Task: estimate the HSEsol result for a two-dimensional structure of CrGeTe3 (+2.4% equibiaxial in-plane strain).
Answer: magnetization M 0.60 μB/atom

Measurements on MnAs (P63/mmc) find a saturation moment per atom of 1.8 μB (polycrystal, 2 K, SQUID magnetometry).
Q: What does GGA-PBE give for hexagonal MnAs?
A: The magnetization M is 1.45 μB/atom.

Task: estimate the DFT-LDA result for AuNiO2 in P63/mmc, hexagonal (+3% strain applied along the [1-100] axis).
Answer: magnetization M 0.13 μB/atom

Q: What does PBE0 give for MnNiP2S6 in C2, monoclinic (-3.6% (001) biaxial strain)?
A: The magnetization M is 0.30 μB/atom.

Task: estimate the r²SCAN result for CdNi3O4 in P1.
Answer: magnetization M 0.06 μB/atom

Q: What does r²SCAN give for CrNiSe2 in P-3m1, trigonal (-0.8% strain applied along the [1-100] axis)?
A: The magnetization M is 0.50 μB/atom.

Q: What does optB88-vdW give for Co3Au3Sn2 in R3m, rhombohedral (external pressure of 4 GPa)?
A: The magnetization M is 0.44 μB/atom.

Task: estimate the GGA-PBEsol result for Sr2CrTiO6 in Fm-3m, cubic.
Answer: magnetization M 0.20 μB/atom

Task: estimate the GGA-PBEsol result for NaVO2 in C2/m (+2.4% biaxial strain in the (100) plane).
Answer: magnetization M 0.00 μB/atom

Task: estimate the GGA-PBE result for RuFe2BC in Pnnm.
Answer: magnetization M 0.75 μB/atom

Q: What does LDA+U give for CdCl2-type NiCl2 (external pressure of 1.5 GPa)?
A: The magnetization M is 0.67 μB/atom.

Task: estimate the PW91 result for SbFeO3 in R3c, rhombohedral (FM).
Answer: magnetization M 0.47 μB/atom

Task: estimate the r²SCAN result for Mg2CoV2O8 in Cmce, orthorhombic.
Answer: magnetization M 0.23 μB/atom

Q: What does PBE+U give for Ba2NiMoO6 in Fm-3m, cubic (using the Sr2NiMoO6 cell parameters)?
A: The magnetization M is 0.20 μB/atom.

Task: estimate the DFT-LDA result for SrCaVO4 in I4mm.
Answer: magnetization M 0.11 μB/atom

Task: estimate the optB88-vdW result for BiMnTe3 in C2/m, monoclinic.
Answer: magnetization M 0.00 μB/atom